At the GGA-PBEsol level, a neutral Sc self-interstitial in cubic scandium(III) oxide (Ia-3, cubic) (40-atom cell, Sc-rich) shows a defect formation energy of 3.17 eV.
According to GGA-PBEsol, Cl on the O site in ORbTl (P4/nmm, tetragonal) (1 in 8) (remark: doubtful: the moment doesn't fit the electron count, so bands are partly filled on this k-mesh) has a total magnetization of the cell of 0.552 μB and a max. atomic spin moment ms of 0.034 μB.
At the GGA-PBEsol level, ordered Sn0.75Ge0.25O2 (C2/m, monoclinic) shows a cell length a of 9.311 angstrom, a lattice parameter b of 6.269 angstrom and a c-axis length of 4.708 angstrom.
At the vdW-DF-cx level, a neutral Hf-on-Zr antisite in HfZrMo2Si2 (Pmc21) (24-atom cell) shows a near-Fermi-level density of states (DOS, window half-width ≈ 0.4 eV) of 0.462 states/eV per atom.
According to Tersoff (force field), the (10-10) surface plane of CSi2 (P-3m1, trigonal) (5.5 Å film) has a surface energy of 1.66 J m-2.
According to r²SCAN, ordered Hf0.5Zr0.5N (P4/mmm, tetragonal) has an isotropic aggregate VS of 3.940 km/s and an elastic Debye temperature θD of 572.7 K.
At the GGA-PBEsol level, a neutral interstitial He atom in Rh3Si2 (P-3m1, trigonal) (under -1% of biaxial strain in the (0001) plane, 30-atom cell) shows a near-Fermi-level density of states (DOS, window half-width ≈ 0.4 eV) of 0.223 states/eV per atom.
According to r²SCAN, a two-dimensional (2D) nanosheet of ordered Sn0.5Ge0.5S (Pmc2_1, orthorhombic) (4 layers) has an average electron effective mass of 0.61 m₀.
According to PW91, the (001) surface plane of RhSn (P2_13, cubic) (7.6 Å film) has a near-Fermi-level density of states (DOS, window half-width ≈ 0.2 eV) of 0.600 states/eV per atom.
According to GGA-PBE, Ir2PtNiSi4 (Pm) has a cell length a of 5.417 angstrom, a lattice parameter b of 3.494 angstrom and a c-axis length of 6.011 angstrom.
According to GGA-PBE, As on the Si site (next to 3 Ge and 1 Si) in ordered Ge0.4Si0.6 (P-1, triclinic) (1 in 18) (remark: doubtful: it includes the strain energy of another functional's geometry) has an energy of substitution of 0.61 eV.
According to GGA-PBEsol, ordered In0.25Al0.75As0.75P0.25 (Cm, monoclinic) has a highest phonon frequency at q = 0 for the cell used in the calculation of 409.6 cm⁻¹ and an energy of mixing ΔE_mix (reference states: InAl3P4 and InAl3As4, both in space group I-42m) of 2.783 meV/atom.
At the GGA-PBE level, Cd on the Al site in AlGa3In2N6 (P3m1, trigonal) (1 in 4) shows an energy of substitution of 4.89 eV.
According to r²SCAN, a neutral vacant Sc site in CuOScTe (Pmm2, orthorhombic) (32-atom cell, from the pure elements) (remark: doubtful: it includes the strain energy of another functional's geometry) has a defect formation energy of 5.72 eV.
According to PET-OMat-S (machine-learned potential), Si on the As site in As2K2S6Sn (P-3, trigonal) (1 in 6) has an energy of substitution of -0.14 eV.
According to PBE0, Bi substituting for Se (site 2 of 2) in Cd5Se4Te (I-4m2) (25% Bi) has a theoretical highest occupied to lowest unoccupied eigenvalue gap of 0.000 eV.
Measurements on GaSe (P-6m2) find an ionisation energy of 5.4 eV (ultraviolet photoemission in ultrahigh vacuum). At the r2SCAN+D3(BJ) level, a sheet of delta-GaSe (P63mc) (3 layers) shows a VBM depth below vacuum of 5.57 eV.
According to GGA-PBEsol, W2NbC3 (Cm) has an E_f of -0.22 eV per atom.
At the LDA level, a neutral Se-on-Hg antisite in MgHgSe2 (P3m1) (36-atom cell, from the pure elements) shows a defect formation energy of 1.83 eV.
According to GGA-PBE, a neutral vacant Te site in trizinc tellurate (R3, rhombohedral) (40-atom cell, from the pure elements) (remark: doubtful: it includes the strain energy of another functional's geometry) has a defect formation energy of 11.22 eV.
At the GGA-PBEsol level, P on the Si site (next to 3 Ge and 1 Si) in ordered Si0.5Ge0.5 (Cc, monoclinic) (16.7% P) shows a cell length a of 11.76 angstrom, a lattice parameter b of 6.837 angstrom, a c-axis length of 6.357 angstrom, a doped-site bond distance d_avg, averaged over the 4 nearest neighbours of 2.380 angstrom and an atomic volume change ΔΩ/Ω0 of -0.509 %.
At the GGA-PBE level, I at a substitutional site in tellurium (P3_121, trigonal) (1 in 27) shows a cell length a of 4.620 angstrom, a c-axis length of 5.834 angstrom, a doped-site bond distance d_avg, averaged over the 2 nearest neighbours of 3.210 angstrom and an atomic volume change ΔΩ/Ω0 of 0.855 %.
At the GGA-PBE level, a neutral O vacancy (site 2 of 3) in GeSi2O6 (C2) (36-atom cell, from the pure elements) shows a defect formation energy of 5.30 eV.
According to PBE+D3(BJ), Cl on the Te site (site 3 of 3) in ordered BiTe0.5Se0.5 (P3m1, trigonal) (1 in 9) (remark: doubtful) has a total magnetization of the cell of 0.082 μB and a max. atomic spin moment ms of 0.004 μB.
According to LDA, ordered Sn0.5Si1.5Ge3Pb (Cm, monoclinic) has an E_f of 0.14 eV per atom.
At the LDA level, ordered W0.75Mo0.25N (Pmn2_1, orthorhombic) shows a volume per atom of 9.9 Å3/atom.
According to GGA-PBE, the (101) surface plane of ordered Cs0.5K0.5 (P4/mmm, tetragonal) (11.7 Å film) has a theoretical VBM–CBM gap of 0.00 eV.
At the GGA-PBE level, the (101) surface plane of AuNa2 (I4/mcm, tetragonal) (11.2 Å film) (remark: doubtful) shows a near-Fermi-level density of states (DOS, window half-width ≈ 0.2 eV) of 0.331 states/eV per atom.
According to LDA, a neutral vacant Ga site (site 4 of 4) in AlGa4InN6 (Cm, monoclinic) (36-atom cell) (remark: doubtful: the moment doesn't fit the electron count, so bands are partly filled on this k-mesh) has a total magnetization of the cell of 1.222 μB and a max. atomic spin moment ms of 0.372 μB.
At the GGA-PBE level, Ni on the Pt site in Cu2Pt (P-3m1, trigonal) (1 in 9) shows a near-Fermi-level density of states (DOS, window half-width ≈ 0.4 eV) of 0.424 states/eV per atom.
According to r2SCAN+D3(BJ), Al2InN3 (Cmc2_1, orthorhombic) has a theoretical VBM–CBM gap of 2.80 eV.
At the GGA-PBEsol level, Ta3Nb (Fm-3m) shows a near-Fermi-level density of states (DOS, window half-width ≈ 0.4 eV) of 1.298 states/eV per atom, a G_VRH of 61.30 GPa, a VRH Young's modulus of 167.0 GPa, a highest phonon frequency at q = 0 for the cell used in the calculation of 191.7 cm⁻¹ and a ΔH_mix from the Im-3m end members Nb and Ta of 1.530 meV/atom.